1. beta-ZrSi (space group Cmcm), +3% biaxial strain in the (010) plane: DFT-r2SCAN (remark: doubtful) mean Fermi velocity 4.061 10⁵ m/s
2. Hf$_4$AlC$_2$As (space group P-6m2, No. 187): DFT-HSE06 density of states within about 0.2 eV of the Fermi level 0.352 states/eV per atom
3. AuCa3N (space group Pm-3m), uniaxial strain ε = +2.4% along [001]: r2SCAN+SOC density of states within about 0.2 eV of the Fermi level 0.407 states/eV per atom, energy relative to the unstrained cell 3.999 meV/atom, uniaxial stress, positive in tension 2.334 GPa
4. LaRhAs (space group P6$_3$/mmc, No. 194): PBEsol+DMFT largest lasting moment of a d shell in the paramagnet 0.098 μB, largest instantaneous moment of a d shell 1.182 μB, mass enhancement of the quasiparticles 1.100
5. NbTaSi$_2$C$_4$ (space group P3m1, No. 156), -2.4% axial strain along [11-20] at fixed cross-section: PET-OMAD-S (machine-learned potential) lowest optical phonon at the zone centre (negative if imaginary) 66.94 cm⁻¹
6. Ti5Ir (space group P4/mmm): DFT-HSE06 density of states within about 0.2 eV of the Fermi level 0.719 states/eV per atom, shear modulus (Hill average) 79.42 GPa, Young's modulus (Hill average) 201.9 GPa, elastic constant C11 300.5 GPa, elastic constant C12 68.76 GPa, elastic constant C13 117.7 GPa
7. BeCdGe2As4 (space group I-4), +1% uniaxial strain along [001]: PET-OMat-S (machine-learned potential) lowest optical phonon at the zone centre (negative if imaginary) 64.99 cm⁻¹
8. MnFeB$_2$ (space group Amm2, No. 38): HISS volume 8.7 Å³/atom
9. Mg2Cd2Zn2Se5S (space group C2): DFT-r2SCAN mean distance from S to its 4 nearest neighbours 2.427 Å, mean distance from Se to its 4 nearest neighbours 2.566 Å
10. barium hexafluoridoplatinate(IV) (space group R-3m, No. 166): DFT-PBEsol volume 14.5 Å³/atom
11. SrAgIn2 (space group R3m): DFT-HSE06 formation energy -0.33 eV/atom
12. K$_3$TeF (space group Pm-3m, No. 221): WC calculated smallest direct gap 2.408 eV
13. ZrTaC$_2$ (space group P4mm, No. 99), fixed TiTaC$_2$ cell: DFT-PBEsol calculated band gap 0.00 eV
14. ordered Sb$_2$Te$_{1.25}$S$_{1.75}$ (space group Pm, No. 6): r2SCAN+rVV10 mean electron effective mass 0.28 m_e
15. Co$_4$Ni$_4$As$_3$P (space group I4mm, No. 107): DFT-r2SCAN highest zone-centre vibration of the computed cell 446.1 cm⁻¹, energy of mixing from CoNiP and CoNiAs in the P4/nmm structure 6.469 meV/atom
16. WMn$_2$Pt (space group P4/mmm, No. 123): DFT-PBEsol (remark: doubtful) lowest optical phonon at the zone centre (negative if imaginary) 111.7 cm⁻¹
17. Pt$_3$Rh (space group Cmmm, No. 65): DFT-r2SCAN phonon-limited resistivity at 300 K 12.1 μΩ cm
18. Nb$_2$CuC (space group R-3m, No. 166): DFT-PBEsol density of states within about 0.2 eV of the Fermi level 0.599 states/eV per atom, mean Fermi velocity 3.840 10⁵ m/s, shear modulus (Hill average) 92.23 GPa, Young's modulus (Hill average) 237.9 GPa, elastic constant C11 357.6 GPa, elastic constant C12 117.3 GPa
19. RbTlIn$_2$Cl$_4$ (space group P2/m, No. 10), (010) biaxial strain, ε = +2.4%: DFT-PBEsol volume 32.8 Å³/atom
20. Na2Ba2BiSb (space group P-4m2): PBE0 lowest optical phonon at the zone centre (negative if imaginary) 26.58 cm⁻¹
21. MnAl$_4$ (space group Im-3m, No. 229), fixed MnGa$_4$ cell: TPSS density of states within about 0.4 eV of the Fermi level 0.458 states/eV per atom, largest spin moment on one atom 1.048 μB
22. PdAuZn (space group Cm), -2.25% biaxial strain in the (001) plane: DFT-PBEsol volume 14.7 Å³/atom
23. 2H-WS2 (space group P63/mmc): r2SCAN+D3(BJ) lowest optical phonon at the zone centre (negative if imaginary) 26.01 cm⁻¹, mean lattice thermal conductivity at 300 K 133.5 W/(m K), lattice thermal conductivity across the c axis at 300 K 198.4 W/(m K), lattice thermal conductivity along the c axis at 300 K 3.697 W/(m K), mean lattice thermal conductivity at 300 K with a single isotope of each element 185.0 W/(m K); vs expt.: thermal conductivity 53 W/(m K) (bilayer), thermal conductivity 124 W/(m K) (in the basal plane, 295 K), thermal conductivity 2.9 W/(m K) (along c, 295 K, frequency-domain thermoreflectance)
24. BaSrMgB2S6 (space group Cm): DFT-r2SCAN volume 21.9 Å³/atom